Calculated properties

* Sc2Ge2Te5 in P-3m1, I_Te center (next to 6 Ge), 1 of 20 replaced: rev-vdW-DF2 (remark: doubtful) cell parameter along the c axis 17.15 Å
* ordered MoS0.25SeTe0.75 in P3m1, Ta_Mo center (site 1 of 4), 1 of 12 replaced: rev-vdW-DF2 (remark: doubtful) cell parameter along the c axis 26.50 Å
* ZrO2 in P4_2/nmc, P_O center, 1 of 16 replaced: DFT-PBEsol cell parameter along the c axis 5.234 Å, mean distance between the dopant and its 2 nearest neighbours 2.419 Å, ΔV/V (per-atom volumes) 6.969 %
* SbBN2 in P3m1, S_N center (site 4 of 4), 1 of 16 replaced: rev-vdW-DF2 (remark: doubtful) cell parameter along the c axis 14.40 Å
* ordered GaTe0.5Se0.375S0.125 in P3m1, Zn_Ga center (site 7 of 8), x_Zn = 12.5%: PBE+D3(BJ) (remark: doubtful) cell parameter along the c axis 31.96 Å, mean distance between the dopant and its 4 nearest neighbours 2.537 Å
* ordered CdSe0.5Te0.5 in R3m, biaxially strained by -2.4% in the (0001) plane ({111} in cubic notation): DFT-PBEsol (remark: doubtful) cell parameter along the c axis 22.13 Å
* SnGe7C4 in P3m1, P substituting for C (site 3 of 4), 8.33% P: DFT-PBEsol (remark: doubtful) cell parameter along the c axis 17.80 Å
* SrCu2O3 in Cmmm: DFT-PBE (remark: doubtful) cell parameter along the c axis 3.580 Å [experimental value: c = 3.493 Å (290 K, powder X-ray diffraction, on the paper's own axes)]
* PtSn3Se8 in P-3m1, As_Se center (site 3 of 4), x_As = 12.5%: r2SCAN+rVV10 (remark: doubtful: two programs disagree under rev-vdW-DF2) cell parameter along the c axis 23.14 Å, mean distance between the dopant and its 3 nearest neighbours 2.768 Å, ΔV/V (per-atom volumes) -3.333 %
* MgI2O6 in P3: PBE+D3(BJ) (remark: doubtful) cell parameter along the c axis 4.656 Å, nearest-neighbor distance averaged over all atoms 1.907 Å
* NiCoFe2 in P4/mmm: DFT-PBE (remark: doubtful) cell parameter along the c axis 5.453 Å
* ordered Sc0.5Al0.5N in Pmn2_1: DFT-PBEsol (remark: doubtful) cell parameter along the c axis 4.507 Å
* ordered WSe0.5Te1.5 in Pm, Nb_W center (site 2 of 4), x_Nb = 25%: r2SCAN+D3(BJ) (remark: doubtful) cell parameter along the c axis 14.07 Å
* ordered SnS0.5SeTe0.5 in P3m1, Bi_Te center, biaxially strained by -1% in the ordered crystal's own (0001) plane, 1 out of 4: PBE+D3(BJ) (remark: doubtful) cell parameter along the c axis 12.14 Å, mean distance between the dopant and its 3 nearest neighbours 3.221 Å
* AlTlF4 in I4/mcm, S_F center (1-fold site), 1 of 16 replaced: DFT-PBEsol (remark: doubtful) cell parameter along the c axis 13.29 Å, mean nearest-neighbor distance d_NN of the dopant site 2.352 Å
* AgKLi2F4 in I-4: DFT-PBE (remark: doubtful) cell parameter along the c axis 7.391 Å